Computed values

PBEsol predicts that the (110) surface of rock-salt SnSe in Fm-3m (18.9 Å film) has a work function of 4.21 eV. When SnSe (Pnma) is measured, the work function is 3.9 eV.
PBE+D3(BJ) predicts that the (001) surface of bct indium (4.3 Å film) has a work function of 3.88 eV. When In (I4/mmm) is measured, the work function is 4.12 eV.
r2SCAN predicts that the (110) surface of PtNiCuAl3 in P4mm (4.2 Å film) has a work function of 4.86 eV.
PBEsol predicts that the (0001) surface of hcp palladium in P63/mmc (6.8 Å film) has a work function of 5.46 eV. As measured, Pd (Fm-3m) has a work function of 4.99 eV (value at 0 K, vacuum thermionic emission).
PBE predicts that the (110) surface of Zr2CN in P4/mmm (7.0 Å film) has a work function of 2.89 eV.
PBEsol gives the (10-10) surface of Ag2In3 in P-3m1 (12.2 Å film) a work function of 4.24 eV.
LDA gives the (11-20) surface of CoRu in R-3m (9.0 Å film) (remark: doubtful) a work function of 4.47 eV.
PBEsol+D3(BJ) predicts that the (311) surface of antifluorite diberyllium boride (11.0 Å film) has a work function of 4.92 eV.
r2SCAN predicts that the (100) surface of Fe2CoNi in Imm2 (4.9 Å film) has a work function of 4.24 eV.
PBEsol predicts that the (001) surface of W2Mo3 in C2/m (8.1 Å film) has a work function of 4.17 eV.
r2SCAN gives a two-dimensional crystal of ScSbSe2Te in R3m (3 layers) (remark: doubtful) a work function of 5.83 eV.
PW91 gives the (100) surface of Li4NiPdAs4 in C2/m (12.6 Å film) a work function of 3.36 eV.
LDA gives the (11-20) surface of NiCu in P-6m2 (3.7 Å film) a work function of 4.91 eV.
vdW-DF-cx gives the (100) surface of FeB-type titanium monosilicide (9.8 Å film) a work function of 2.75 eV.
PBE+D3(BJ) gives a two-dimensional crystal of CuSnO2 in P4mm (3 layers) (remark: doubtful) a work function of 4.93 eV.
PBE predicts that the (100) surface of FeNiB2 in I-4m2 (4.4 Å film) has a work function of 4.92 eV.
PBEsol gives the (110) surface of Mn2IrGe in F-43m (4.1 Å film) a work function of 4.38 eV.
r2SCAN predicts that Cl substituting for Se in a sheet of MoSSe (25% Cl) (remark: doubtful) has a work function of 3.96 eV.
optB88-vdW predicts that a (111)-cut slab of diiridium phosphide (about 10 Å thick) has a work function of 5.27 eV.
PBEsol predicts that the (0001) surface of hcp Sc in P63/mmc (12.7 Å film) has a work function of 3.54 eV. Experiment gives Sc (P63/mmc) a work function of 3.5 eV.
PBE gives the (11-20) surface of Al4P2S3 in P-6m2 (11.3 Å film) a work function of 4.87 eV.
r2SCAN gives a (001)-cut slab of nickel monosilicide (about 9 Å thick, with Fe for the outermost Ni) (remark: doubtful) a work function of 4.67 eV.
PBE predicts that the (0001) surface of CuZn3 in P63/mmc (4.3 Å film) has a work function of 4.46 eV.
PBEsol gives the (001) surface of rock-salt niobium carbide (13.5 Å film) a work function of 3.78 eV. In experiments on NbC (Fm-3m), the work function is 4.1 eV.